DFT results

Formula; Symmetry; System; Method; Remark; Result; experimental value
Pb3S2Se; I4/mmm; -; LDA; doubtful: it includes the strain energy of another functional's geometry; formation energy -0.56 eV/atom; -
AlGa3N4; P-43m; -; WC; -; calculated band gap 2.09 eV; AlGa3N4 (alloy, P63mc): band gap 3.95 eV (film, 106 nm, 300 K, spectroscopic ellipsometry)
zinc-blende ZnO; -; (110) face, 6.4 Å thick; r2SCAN; -; calculated band gap 1.71 eV; bulk ZnO (zinc blende, F-43m): band gap 3.27 eV
Heusler LaCu2In; -; neutral La-site vacancy (V_La), 32-site supercell; r2SCAN; -; density of states within about 0.4 eV of the Fermi level 0.475 states/eV per atom; -
Sr2ZrRuO6; I4/m; neutral O-site vacancy (V_O) (6-fold site), 30-site supercell; PBEsol; -; "density of states within about 0.4 eV of the Fermi level 0.353 states/eV per atom; spin polarisation near the Fermi level -67.39 %; net spin moment of the cell 5.999 μB; largest spin moment on one atom 1.674 μB"; -
alpha-Ti; P63/mmc; neutral interstitial O (O_i), 36-atom cell, chemical potentials of the pure elements; r2SCAN; -; formation energy -6.15 eV; -
Li2TaNbO6; R3; neutral interstitial H (H_i), 40-atom cell, chemical potentials of the pure elements; MACE-MPA-0 (machine-learned potential); -; formation energy 0.19 eV; -
Mg4GeSiO8; P3m1; neutral O vacancy (site 4 of 4), 28-atom cell; PBE; -; largest shift of a host atom 0.281 Å; -